r2SCAN+rVV10 gives monoclinic P2S3 in C2/m, No. 12 an energy of formation of 0.0 eV/atom. In experiments on P2S3 (phase not stated), the formation enthalpy is -80 kJ/mol.

hybrid DFT (HSE06) predicts that tetragonal In4AsP3 in I-42m, No. 121 has a theoretical least direct gap of 1.10 eV.

r2SCAN+rVV10 gives orthorhombic Sr2MgP2 in Cmc21, No. 36 a bulk modulus of 49 GPa.

r2SCAN+rVV10 predicts that hexagonal La2O3 in P-3m1, No. 164 has a bulk modulus of 125 GPa. In experiments on it, the bulk modulus is 102 GPa (powder, high-pressure X-ray diffraction).

DFT (r2SCAN) predicts that the (010) facet of orthorhombic HfNb2Mo in Immm, No. 71 has a surface energy of 2.3 J/m2.

DFT (r2SCAN) predicts that BaCoN in Pnma has a density of 5.62 g/cm³, an energy above competing phases of -71 meV/atom and a cohesive energy of 4.40 eV/atom.

PBE0 predicts that X2-Y2SiO5 in C2/c, No. 15 has a net moment of 0.0 μB/atom.

DFT (r2SCAN) predicts that PrPd2P2 in I4/mmm has an energy of formation of -1.0 eV/atom.

DFT (r2SCAN) gives ScAlCO in P63mc a bulk modulus of 185 GPa.

r2SCAN+rVV10 gives orthorhombic Hf2ZrN4 in Cmcm, No. 63 an energy of formation of -1.9 eV/atom.

hybrid DFT (HSE06) predicts that rhombohedral Bi8Te3 in R-3m, No. 166 has a theoretical band gap of 0.0 eV.

DFT (r2SCAN) predicts that the (001) surface of VWO4 in Pbcn has a work function of 4.7 eV.

r2SCAN+rVV10 gives trigonal Zr3Te2S4 in P3m1, No. 156 an energy of formation of -1.5 eV/atom.

DFT (r2SCAN) predicts that cubic NiAu7 in Fm-3m, No. 225 has a density of 17.83 g/cm³, an energy above competing phases of 77 meV/atom, a cohesive energy of 3.47 eV/atom and a states at Fermi level of 0.33 per eV per atom.

DFT (r2SCAN) gives hexagonal LaRu5 in P6/mmm, No. 191 a density of 10.18 g/cm³, a cohesive energy of 5.73 eV/atom and a states at Fermi level of 0.961 per eV per atom.

DFT (r2SCAN) predicts that tetragonal MgTi4Co5 in P4/mmm, No. 123 has a bulk modulus of 130 GPa.